First-principles data

tetragonal MgOs₂O₆ in No. 136 by r2SCAN => maximum on-site magnetic moment 1.03 μ_B, magnetic polarization J 0.00 T, E(lowest non-FM order) − E(FM) -145 meV per magnetic atom
triclinic K₂B₃O₄F(BF₄)₂ in No. 1 by PBE => theoretical minimum direct band gap 6.40 eV
Cs2Rh3Nb3Te12 in P1 by r2SCAN+rVV10 => theoretical density 5.82 g/cm^3, formation energy ΔE_cp relative to the most competing phases 22 meV atom⁻¹, cohesive energy per atom 4.11 eV per atom
Rb3K5O4 in P-43m by r2SCAN => theoretical density 3.10 g/cm^3, formation energy ΔE_cp relative to the most competing phases 11 meV atom⁻¹, cohesive energy per atom 2.60 eV per atom
Cu2PO4 in C2/c by r2SCAN => mean atomic volume 12 Å^3/atom
orthorhombic HgWO₄ in No. 30 by r2SCANh => net magnetization 0.0 μB per atom
perovskite CaZrS₃ by r2SCAN+rVV10 => net magnetization 0.0 μB per atom
triclinic CsFe₂O₄ in No. 2 by r2SCAN+U => theoretical bandgap energy 0.6 eV
Cs2NaGaBr6 in Fm-3m by r2SCAN+rVV10 => net magnetization 0.0 μB per atom
Tl3AsS4 in I-43m by PBE => theoretical bandgap energy 1.5 eV; vs expt.: Tl3AsS4 (Pnma): band gap = 1.8 eV
tetragonal Rb₂KInF₆ in No. 87 by PBE => mean atomic volume 20 Å^3/atom; vs expt.: volume = 18.76 Å³/atom (270 K, diffraction)
CaSnN2 in P63/mmc by HSE06 => theoretical bandgap energy 2.7 eV; vs expt.: CaSnN2 (R-3m): band gap = 2.3 eV (UV-vis diffuse reflectance)
hexagonal GdBeGe in No. 187 by r2SCAN => theoretical density 7.16 g/cm^3, cohesive energy per atom 4.61 eV per atom, N(E_F) 0.429 per eV per atom
Na4TiSe4 in P-421c by r2SCAN => mean atomic volume 26 Å^3/atom; vs expt.: Na4TiSe4 (C2/c): volume = 25.60 Å³/atom (diffraction)
trigonal TlLuOS in No. 164 by r2SCAN+rVV10 => net magnetization 0.0 μB per atom
TlLuTe2 in P63/mmc by HSE06 => theoretical bandgap energy 0.8 eV
orthorhombic Ba₂PdH₄ in No. 62 by DD-r2SCANH with spin-orbit coupling => lowest direct band-to-band transition energy minus band gap in DD-r2SCANH 0.10 eV
hexagonal SmMn₆Sn₆ in No. 191 by r2SCAN => theoretical density 7.63 g/cm^3, formation energy ΔE_cp relative to the most competing phases 7 meV atom⁻¹, N(E_F) 0.55 per eV per atom
orthorhombic MnPd₂ in No. 71 by r2SCAN => incompressibility 151 GPa
cubic MoS₃ in No. 204 by PBE => mean atomic volume 19 Å^3/atom
trigonal Th₂PaO₆ in No. 164 by HSE06 => theoretical bandgap energy 1.4 eV
ScTi2BeC4 in Immm by r2SCAN => ΔH_f -0.5 eV per atom
SrGeP2 in Pna21 by r2SCAN+rVV10 => net magnetization 0.0 μB per atom
KCrO2 in R-3m by r2SCAN+U+rVV10 => ΔH_f -2.2 eV per atom
tetragonal GdCu₂Si₂ in No. 139 by r2SCAN+rVV10 => theoretical bandgap energy 0.0 eV
orthorhombic Li₂ZnBO₂(BO₃) in No. 36 by r2SCAN => theoretical density 3.21 g/cm^3, formation energy ΔE_cp relative to the most competing phases 36 meV atom⁻¹, cohesive energy per atom 5.46 eV per atom
hexagonal LiAlO₂ in No. 186 by r2SCAN => rigidity modulus 63 GPa, modulus of elasticity in tension 165 GPa
rhombohedral Sn₂Sb₄Te₅ in No. 166 by PBE => theoretical density 6.24 g/cm^3, formation energy ΔE_cp relative to the most competing phases 6 meV atom⁻¹, cohesive energy per atom 2.81 eV per atom, N(E_F) 0.028 per eV per atom
Ba5Te3I4 in C2/m by r2SCAN => mean atomic volume 48 Å^3/atom
rhombohedral Pb₂ZrSnO₆ in No. 146 by r2SCANh => theoretical minimum direct band gap 4.10 eV, theoretical density 8.55 g/cm^3
tetragonal LiSr₂AlSi₂ in No. 115 by PBE => net magnetization 0.0 μB per atom
cubic Fr₂NaSbCl₆ in No. 225 by r2SCAN => electronic dielectric permittivity ε_el (r2SCAN meta-GGA) 3.12